Simulation summary

Within HSE (25% exact exchange in Si, 33% in Ge) defect energies with mass action, Si with 45% Ge, doped with 10^20 cm⁻³ Ga, grown at 600 °C (remark: an upper limit) is found to have a compensating charge density (log10 of the value in cm⁻³) of 12. fergusonite LaNbO4 was studied in DD-r2SCANH with spin-orbit coupling, where its offset of the lowest direct gap above the band gap computed with DD-r²SCANH equals 0.08 eV. LiSrSF [P4/nmm] was studied in HSE06, where its computed smallest direct gap equals 4.69 eV. Within r2SCAN, TbNi2B5C [Imm2] (remark: 4f moments left out) is found to have a net spin moment of 0.00 μ_B/atom. Within r2SCAN, Li5ScO4 [P2/m] is found to have a ρ_calc of 2.73 g/cm3, a ΔE vs. competing phases of 27 meV atom⁻¹ and an atomisation energy per atom of 4.79 eV atom⁻¹. Within VASP (mBJ), In4As3Sb (ε = −2%) is found to have a log₁₀ Cn (direct Auger) of -25.78 cm⁶/s, a log₁₀ Cp (direct Auger) of -25.91 cm⁶/s and a height of the lowest X or L valley of 0.783 eV. Within HSE06, CaDy2ThS6 [P21/m] (remark: 4f levels left out) is found to have a computed smallest direct gap of 1.57 eV. Within r2SCAN, a MgMoO3(310) slab [C2/m] is found to have a surface formation energy of 0.35 J/m². the Si–Si dimer with its dangling bonds capped by H (left) and F (right) was studied in PBE, where its strain and steric energy penalty equals 0.13 eV per dimer and its IP equals 5.50 eV. Within r2SCAN, Sr2MnRhSi2 [P-4m2] is found to have a V/N of 24.6 A^3/atom. Within r2SCAN, ScAl2BC3 [P63/mmc] is found to have a net spin moment of 0.00 μ_B/atom. Pt on Ru(0001) at 100 Pa and 250 °C was studied in RPBE (remark: counted from water less hydrogen), where its ΔE(O*) equals 2.26 eV. ThCr2Si2-type PrNi2As2 [I4/mmm] was studied in r2SCAN, where its V/N equals 16.8 A^3/atom. Within r2SCAN+rVV10, Cs2Ag3TeBr3 [P21] is found to have a net spin moment of 0.00 μ_B/atom. Within r2SCAN+rVV10, Rb2SiP2 [Ibam] is found to have a V/N of 29.2 A^3/atom. Within our DFT code (PBEsol), Si: silicon with 2 Cu and 1 Si added, structure c70948 is found to have an energy relative to the starting structure of -0.36 eV. Within diffusion Monte Carlo on cohesion (with LDA's fixed nodes, against r2SCAN+rVV10), BaSrZr2O6 [Fm-3m] is found to have a DMC correction to the cohesive energy of -0.22 eV atom⁻¹. In the lab, K3Nb3O6(BO3)2 (P31m) shows a volume of 13.16 Å³/atom (diffraction). Within r2SCAN, K3Nb3O6(BO3)2 [P31m] is found to have a V/N of 13.3 A^3/atom. Within HSE06, Mo2SeS3 [P3m1] is found to have a computed smallest direct gap of 1.61 eV. RaPd2P2 [I4/mmm] was studied in r2SCAN, where its E_f equals -0.81 eV atom⁻¹. H|Si2|H at +0.18% strain with 21×10¹² electrons per cm² was studied in VASP (PBE, rigid bands), where its Stark-effect gap shift ΔEg equals -6 meV, its Vg equals 2.71 V and its SiO₂-equivalent thickness of the total gate capacitance equals 1.67 nm. Within r2SCAN, LaNi4Al [Cmmm] is found to have a V/N of 14.6 A^3/atom. the H2N-Si-Si-H surface dimer (ε = +1.5%) was studied in PBE, where its strain and steric energy penalty equals 0.07 eV per dimer. Experimentally, BaPt (P63/mmc) has a volume of 30.01 Å³/atom (293 K, diffraction). Within PBE, BaPt [Fm-3m] is found to have a V/N of 33.3 A^3/atom. Within r2SCAN, Ra2P2O7 [Pnma] is found to have an E_f of -2.96 eV atom⁻¹. a NaHf3Pd5(001) slab [P4/nmm] was studied in r2SCAN+rVV10, where its workfunction equals 2.28 eV. Hydrogen at an interstitial site in CsAgAu2S2 [C2/m] was studied in r2SCAN+rVV10, against HSE06's band edges, where its position of the defect's donor level below E_CBM equals 1.30 eV, its defect acceptor level above the valence band edge equals 1.34 eV and its energy separation between the deepest defect level and the nearest band edge equals 1.03 eV. Within r2SCAN+rVV10, ZrRhAs [F-43m] is found to have an E_f of -1.15 eV atom⁻¹. The (110) surface of CaScRh2 [Fm-3m] was studied in r2SCAN, where its workfunction equals 3.39 eV. HfO2: the (−111) surface of monoclinic HfO2 with 3 O and 2 H added, structure b50d1c was studied in our DFT code (PBEsol), where its energy relative to the starting structure equals -1.52 eV. The (0001) surface of BaLa4Y5 [P-3m1] was studied in PBE, where its surface formation energy equals 0.43 J/m². LiAgO2 [C2/m] was studied in r2SCAN+rVV10, where its computed electronic band gap equals 0.79 eV.